| formula | symmetry | system | method | remark | computed band gap [eV] | experiment |
|---|---|---|---|---|---|---|
| In₂AlN₃ | P3̄m1, #164 | -1.6% biaxial strain in the (0001) plane | r2SCAN0 | - | 3.47 | - |
| ScLiTe₂ | R3m, #160 | - | B1WC | - | 1.54 | - |
| MgLu₂N | P6₃/mmc, #194 | on the lattice of MgSc2N | HSE06 | - | 0.00 | - |
| Ba3Hf2O7 | I4/mmm | -0.75% biaxial strain in the (100) plane | B3PW91 | - | 5.43 | - |
| Ge2SnTe2S2 | Cm | - | LDA | - | 0.00 | - |
| MgNbVO₂F₈ | Cm, #8 | +3.6% uniaxial strain along [100] | r2SCAN+rVV10 | - | 3.15 | - |
| Na₂PtI₂Br₄ | P1̄, #2 | - | HSE06+D3(BJ) | - | 1.94 | - |
| PbSiO₄ | Cmmm, #65 | - | vdW-DF2 | doubtful: the gap is so narrow that the bands may be crossed or inverted | 0.02 | - |
| B₅N₃PAs | Imm2, #44 | at 4 GPa | HSE06 | - | 1.26 | - |
| SrZrP₂O₈ | P3̄m1, #164 | - | MS-PBEl | - | 4.17 | - |
| InGa3As4 | Pm | - | SG4 | doubtful: the gap is so narrow that the bands may be crossed or inverted | 0.03 | In0.25Ga0.75As (alloy, F-43m): band gap = 1.18 eV (film, strained on GaAs, optical measurement) |
| Ga5NP4 | Imm2 | on the lattice of Al5NP4 | HSE06 | - | 1.09 | - |
| Li₂PbBr₄ | C2/m, #12 | - | PBEsol | - | 2.79 | - |
| CdPdAu6 | I4/mmm | at 6 GPa | HSE06 | - | 0.00 | - |
| Pb₃Hg₂Se₃Te₂ | Cm, #8 | on the lattice of Cd3Hg2Se3Te2 | GW (G0W0 from PBEsol) | - | 0.95 | - |
| VS₂ | P4₂/mnm, #136 | - | r2SCAN+SOC | - | 0.00 | - |
| Be2STe | I-42d | +3.6% biaxial strain in the (001) plane, other dimensions held | HSE06 | - | 2.89 | - |
| Ag₂B | P3̄m1, #164 | - | LDA | - | 0.00 | - |
| ordered Cd₀.₂₅Hg₀.₇₅Te | Amm2, #38 | - | r2SCAN | - | 0.00 | - |
| B₄N₂AsP | Pm, #6 | at 1.5 GPa | HSE06 | doubtful | 0.53 | - |
| L10 PtPd | - | on the lattice of MnPd | HSE06 | - | 0.00 | - |
| Ga₂AlN₃ | P3m1, #156 | +1.5% uniaxial strain along [0001] | DD-RSH-CAM | - | 3.99 | Ga2AlN3 (alloy, P63mc): band gap = 4.09 eV (film, photoluminescence peak) |
| Zn₇S₃Te₄ | Imm2, #44 | - | HISS | - | 1.96 | - |
| ordered In₀.₂Al₀.₈P₀.₄Sb₀.₆ | R3m, #160 | - | HISS | - | 0.53 | - |